Simulation summary

Y6WO12 (space group R-3) / r2SCAN / static dielectric constant 22.6
Na3AgSn2O6 (space group No. 12) / r²SCANh / static dielectric constant 10.1
Li3GaSiO5 (space group No. 33) / HSE06 / static dielectric constant 6.4
Sc2GeTe4 (space group No. 166) / r²SCANh / static dielectric constant 112.9
Al2Te4O11 (space group No. 7) / HSE06 / static dielectric constant 9.9
Y2VO5 (space group C2/c) / r²SCAN+U, with HSE06's ε∞ / static dielectric constant 15.2
Pb2Pa2O7 (space group No. 65) / HSE06 / static dielectric constant 33.4
pyroxene CaCoGe2O6 / r²SCAN+U, with HSE06's ε∞ / static dielectric constant 9.2
n = 2 Ruddlesden–Popper Sr3Ti2O7 / HSE06 / static dielectric constant 160.9 [measured: static permittivity = 57.9 (Ruddlesden-Popper n=2, ceramic, 300 K, dielectric measurement)]
hausmannite (manganese(II,III) oxide) / r²SCAN, with HSE06's ε∞ / static dielectric constant 11.3
Ti3SnO8 (space group No. 3) / r2SCAN / static dielectric constant 44.2
HgBeS2 (space group No. 122) / r2SCAN / static dielectric constant 14.9
BaW3O10 (space group P21/c) / r²SCANh / static dielectric constant 16.7
rubidium ditungstate (Rb2W2O7) (space group No. 14) / r²SCANh / static dielectric constant 13.5
MgGa2SnAs4 (space group No. 121) / HSEsol / static dielectric constant 12.6
BaGa2SiSe6 (space group No. 1) / r²SCANh / static dielectric constant 12.9
Pb2HgO2Cl2 (space group No. 12) / HSEsol / static dielectric constant 25.4
In2AlP3 (space group No. 119) / r²SCANh / static dielectric constant 10.9
LuYO2(O2) (space group No. 156) / HSE06 / static dielectric constant 10.7
TlGdW2O8 (space group C2/c) / r²SCAN+U, with HSE06's ε∞ / static dielectric constant 17.5
gallium(II) sulfide (GaS) (space group No. 166) / r²SCAN+D4 / static dielectric constant 8.1 [measured: GaS (P63/mmc): static permittivity = 8.63 (average over crystal directions)]
ZnMnFe4O8 (space group No. 216) / r²SCAN+U, with HSE06's ε∞ / static dielectric constant 15.7
fresnoite-type K2V3O8 / r²SCAN, with HSE06's ε∞ / static dielectric constant 8.5
BeGa2Te4 (space group No. 82) / r²SCANh / static dielectric constant 10.6